Computed values

Within r²SCAN+D4, AuSbS2 (Pm) (remark: doubtful) is found to have a hole mass (harmonic mean over directions) of 1.398 m_e.
Sr₃CaS₄ (P4/mmm) was studied in HSE06 (remark: without LO-TO splitting), where its highest zone-center phonon equals 281 cm⁻¹.
Ni₅Sc (Cmmm) was studied in PBEsol, where its density of states within about 0.2 eV of the Fermi level equals 1.200 states/eV per atom, its spin polarisation near the Fermi level equals -43.87 %, its shear modulus (Hill average) equals 77.79 GPa, its Young's modulus (Hill average) equals 204.3 GPa, its largest spin moment on one atom equals 0.242 μB and its Poisson's ratio (Hill average) equals 0.313.
Within r2SCAN, Be₄HgS₅ (I4̄m2) is found to have a volume of 16.3 Å³ per atom.
Ti₂Zr₂GeSi (P4mm) (+1% (001) biaxial strain) was studied in r2SCAN, where its strain normal to the (001) plane equals -0.540 %.
ZnPt₂Rh (Cmmm) was studied in WC, where its calculated band gap equals 0.00 eV.
Within PET-OMAD-S (machine-learned potential), AgPd₂V (P4/mmm) is found to have an elastic constant C44 of 82.79 GPa, a Poisson's ratio (Hill average) of 0.329, a longitudinal speed of sound in a polycrystal of 4.918 km/s, a transverse speed of sound in a polycrystal of 2.481 km/s and an elastic Debye temperature of 338.8 K.
Within MACE-MPA-0 (machine-learned potential), Li3Ga (Fm-3m) is found to have a volume of 16.3 Å³ per atom.
BiAsSe (C2/m) (under 1 GPa pressure) was studied in LDA, where its calculated band gap equals 0.00 eV.
MoNb2Ru3 (P4/mmm) was studied in optB88-vdW, where its density of states within about 0.2 eV of the Fermi level equals 1.279 states/eV per atom.
Within r2SCAN, Sr₂LiPO (P4/mmm) (lattice fixed to that of LiSr₂AsO) is found to have a calculated band gap of 0.50 eV.
NiZr₃O (Cmcm) (-0.75% (010) biaxial strain) was studied in HLE17, where its density of states within about 0.2 eV of the Fermi level equals 0.749 states/eV per atom.
Mg₂GeO₄ (Fd3̄m) (+3% strain along [001], no Poisson relaxation) was studied in vdW-DF2 (remark: without LO-TO splitting), where its highest zone-center phonon equals 652 cm⁻¹. Measurements on unstrained Mg2GeO4 (Fd-3m) find a highest zone-centre phonon of 777 cm⁻¹ (powder, Raman).
Within PBEsol, Sn₇Si (R3m) (+1.5% (112̄0) biaxial strain) is found to have a volume of 33.5 Å³ per atom.
Within PBEsol, Ag₂PdY₃ (P4/mmm) is found to have a density of states within about 0.2 eV of the Fermi level of 0.720 states/eV per atom, a shear modulus (Hill average) of 30.72 GPa, a Young's modulus (Hill average) of 82.03 GPa, an elastic constant C11 of 116.3 GPa, an elastic constant C12 of 69.17 GPa and an elastic constant C13 of 64.95 GPa.
Within TASK, Mg3ZnO4 (I-42m) is found to have a calculated band gap of 4.72 eV.